DFT results

Formula; Symmetry; Case; measured; Method; Remark; Result
Sr2CrSnO6; Fm-3m, #225; -; -; LDA+U; -; "DOS within ~0.2 eV of EF 0.578 states/eV per atom; highest spin moment of any atom 2.435 μ_B"
A15 V3Si; Pm-3n; at 12 GPa; V3Si (Pm-3n) at ambient pressure: volume 13.30 Å³/atom (diffraction); BLYP; -; average volume per atom 12.8 Å3/atom
InCu3O2; Cmce; -; -; DFT-PBEsol; doubtful; "lattice parameter a 5.855 Å; lattice parameter c 8.658 Å"
AgIn; C2/m, #12; -; -; DFT (LDA); without LO-TO splitting; ω_max(Γ) 169 cm⁻¹
LaZrNO2; I212121; -; -; SevenNet-l3i5 (machine-learned potential); -; average volume per atom 14.5 Å3/atom
ordered Ge0.3Si0.7; Cm, #8; +3% shear deformation between [001] and [010]; Ge0.3Si0.7 (alloy, amorphous): optical gap 1.55 eV (film, hydrogenated (a-Si1-xGex:H), glow discharge); DFT (LDA); -; calculated E_gap 0.19 eV
KEuHfNbO6; F-43m, #216; -; -; PET-OMat-S (machine-learned potential); -; lowest zone-center optical phonon frequency (negative if imaginary) -127.7 cm⁻¹
cesium thallium trichloride; Fm-3m, #225; -; -; rSCAN; -; formation energy -1.53 eV per atom
Al3As2P; Cmc2_1, #36; -; -; MACE-MPA-0 (machine-learned potential); -; Debye temperature from elastic constants 394.0 K
Sn3SiO8; P2/m; -; -; DFT-PBE; -; calculated Eg (direct) 1.278 eV
InAl2P3; P3m1; -1% uniaxial strain along [1-100]; -; DFT-PBE; without LO-TO splitting; ω_max(Γ) 429 cm⁻¹
ordered In0.5Al0.5N; P3m1, #156; uniaxial strain ∥ [0001]: +1%; In0.5Al0.5N (alloy, wurtzite, P63mc): optical gap 2.56 eV (film, sputtered on sapphire, degenerate n-type 10^20-10^21 cm-3, Burstein-Moss shifted); GW (G₀W₀@PBE); -; calculated Eg (direct) 1.639 eV
Ru3Co; P-6m2, #187; ε_biax = +2% in the (0001) plane, all other strains zero; -; PET-OMat-S (machine-learned potential); -; "ΔE vs. the undeformed cell 18.39 meV/atom; average in-plane stress (σxx + σyy)/2 (tensile > 0) 10.78 GPa"
TaV2Ga2; P4/mbm; -; -; DFT-PBE; -; formation energy -0.18 eV per atom
Mo3Ag; P2/m, #10; -; -; PET-OMAD-S (machine-learned potential); without LO-TO splitting; ω_max(Γ) 243 cm⁻¹
AlGa2As3; P3m1, #156; -; -; DFT-PBEsol; without LO-TO splitting; ω_max(Γ) 363 cm⁻¹